Computed values

compound, symmetry, experimental value, method, volume per atom [Å^3/atom]
Bi2 Nb2 Se5 Te3, Pm, -, DFT-LDA, 27.6
Ba (elemental barium), Im-3m, "volume = 62.50 Å³/atom (5 K, diffraction)", GGA-PBE, 56.7
Nb1 Se10 Ta1 V2, Cm, -, PBE+D3(BJ), 27.3
As4 Ga3 In2 Sb1, Cm, -, GGA-PBEsol, 26.0
S4 Si1 Sn1, I-4, -, PET-OMAD-S (machine-learned potential), 24.8
rutile-type silicon(IV) oxide, -, volume = 7.76 Å³/atom (diffraction), MACE-MPA-0 (machine-learned potential), 8.1
Mg2AgSn2, I41/amd, -, PET-OMat-S (machine-learned potential), 24.2
Ga2AlN3, Immm, -, PET-OMat-S (machine-learned potential), 9.3
Ba1 F1 N1 Sr1, R3m, -, GGA-PBEsol, 20.4
BaSrTiNbO6, Pmmm, -, MACE-MPA-0 (machine-learned potential), 13.4
Cs1 O3 Sb1, Pm-3m, -, DFT-LDA, 13.6
Al1 Cu2 In3 Ni2, I4mm, -, GGA-PBE, 15.6
Al1 B2 N3, Cm, -, GGA-PBE, 9.4
In1 Ni1 Sb1 Zn1, P3m1, -, PET-OMat-S (machine-learned potential), 19.8
Ag1 Na3 S1 Sb4 Se7, Cm, -, PET-OMat-S (machine-learned potential), 26.2
N3 Sc2 Y1, Immm, -, PET-MAD-S 1.6 (machine-learned potential), 12.5
Ag1 Al1, P-6m2, Ag1 Al1 (R-3m): volume = 17.18 Å³/atom (diffraction), GGA-PBE, 16.9
Ga2Se3, P6122, Ga2Se3 (Cc): volume = 24.56 Å³/atom (diffraction), GGA-PBEsol, 24.7
Al1 In4 N8 Y3, C222, -, SevenNet-l3i5+D3(BJ) (machine-learned potential), 12.9
Hf1 N6 Nb3 Ti2, Pmm2, -, PET-OMAD-S (machine-learned potential), 10.3
Mg1 S1 Se1 Zn1, P3m1, -, r2SCAN+D3(BJ)-ATM, 22.5
K2NaNb3O9, P3m1, -, MACE-MPA-0 (machine-learned potential), 13.5
Mo2 W3, C2/m, -, PET-OMat-S (machine-learned potential), 16.0
Mo2 Ta1 W3, Amm2, -, GGA-PBEsol, 15.8